DFT results

Y<sub>2</sub>Co<sub>3</sub>Al<sub>9</sub> (space group Cmcm) was studied in GGA-PBE, where its highest spin magnetic moment among all atomic sites equals 0.000 μB.

Within GGA-PBE, CoZnO<sub>2</sub> (space group P-4m2) is found to have a highest spin magnetic moment among all atomic sites of 2.455 μB.

Within DFT-LDA, MnCl<sub>2</sub> (space group R-3m) (on the lattice of NiCl2) is found to have a highest spin magnetic moment among all atomic sites of 4.244 μB.

Within r²SCANh, VNiP<sub>2</sub>S<sub>6</sub> (space group C2) is found to have a highest spin magnetic moment among all atomic sites of 2.371 μB.

Within PBE+U, Cs<sub>2</sub>NiP<sub>2</sub>O<sub>7</sub> (space group Cc) is found to have a highest spin magnetic moment among all atomic sites of 1.800 μB.

LiNiIn<sub>4</sub> (space group I4/mcm) was studied in GGA-PBE, where its highest spin magnetic moment among all atomic sites equals 0.000 μB.

MnZn (space group Pm-3m) was studied in RPBE (remark: not the ground state), where its highest spin magnetic moment among all atomic sites equals 3.151 μB. Measurements on Mn0.50Zn0.50 (alloy, β1, CsCl type, Pm-3m) find an ordered moment of 3.4 μB (for Mn, canted, total Mn moment, neutron diffraction).

NaAlMnO4 (space group P6222) was studied in r²SCAN, where its highest spin magnetic moment among all atomic sites equals 2.780 μB.

Within PBE+U, KFeSe<sub>2</sub>O<sub>8</sub> (space group P321) is found to have a highest spin magnetic moment among all atomic sites of 4.340 μB.

Within PBE+U, GdCo<sub>4</sub>Al (space group P6/mmm) is found to have a highest spin magnetic moment among all atomic sites of 7.030 μB.

Within DFT-LDA, MnTe (space group P6<sub>3</sub>/mmc) (+3.6% biaxial strain in the (0001) plane, other dimensions held) is found to have a highest spin magnetic moment among all atomic sites of 4.348 μB, a strain-induced change in total energy of 20.47 meV atom⁻¹ and a mean in-plane stress (negative in compression) of 4.061 GPa. Experiment gives MnTe (P63/mmc) an ordered moment of 4.62 μB (for Mn, at 2 K, by neutron diffraction, on a single crystal).

PbCo3Mn4O12 (space group R-3) was studied in PBE+U, where its highest spin magnetic moment among all atomic sites equals 3.950 μB.